DFT results

WC-type TaC [P-6m2]
functional: GGA-PBEsol
bulk modulus B: 310 GPa
experiment: TaC (Fm-3m): bulk modulus 330 GPa (298 K, isothermal)

Pt3Pb2TeS [R3m]
functional: GGA-PBEsol
remark: doubtful
near-Fermi-level density of states (DOS, window half-width ≈ 0.2 eV): 0.287 states/eV per atom

orthorhombic As, pressurized to 2 GPa
functional: LDA
near-Fermi-level density of states (DOS, window half-width ≈ 0.4 eV): 0.150 states/eV per atom
ω_max(Γ) of the simulation cell: 249.1 1/cm

ε-TiH2, (110)-plane biaxial strain: -0.5%
functional: PET-OMat-S (machine-learned potential)
lowest optical phonon frequency at Γ (imaginary shown as negative): 1074 1/cm

NaPbSi [P63/mmc]
functional: r²SCAN
cell volume per atom: 23.4 A^3/atom

HfZrC2 [P4/mmm]
functional: GGA-PBEsol
cell volume per atom: 12.5 A^3/atom

Ni [I4/mmm], pressurized to 2 GPa
functional: MACE-MPA-0 (machine-learned potential)
cell volume per atom: 10.8 A^3/atom
experiment: Ni (Fm-3m) at ambient pressure: volume 10.94 Å³/atom (293 K, diffraction)

HfNbNO3 [P21], -0.5% biaxial strain in the (001) plane
functional: GGA-PBEsol
cell volume per atom: 10.9 A^3/atom

TaNb3As2P2 [Cm]
functional: GGA-PBE
remark: doubtful: it includes the strain energy of another functional's geometry
enthalpy of formation: -0.82 eV per atom

InGa2AlS6 [R3]
functional: PBEsol+D3(BJ)
harmonic mean of the directional hole effective masses: 0.602 m_0

Cd4HgSe5 [P3m1], (0001)-plane biaxial strain: +1.2%
functional: r²SCAN
a: 4.404 Å
c-axis length: 35.10 Å
D_calc: 5.889 g/cm³
average nearest-neighbor distance: 2.673 Å
smallest first-neighbour distance of selenium: 2.669 Å
longest Se–X distance (X = first-shell neighbor): 2.695 Å

WMo3S8 [P-6m2], under biaxial strain of +1% in the (0001) plane, other dimensions fixed
functional: PBE+D3(BJ)
average nearest-neighbor distance: 2.408 Å
smallest first-neighbour distance of tungsten: 2.413 Å
longest W–X distance (X = first-shell neighbor): 2.413 Å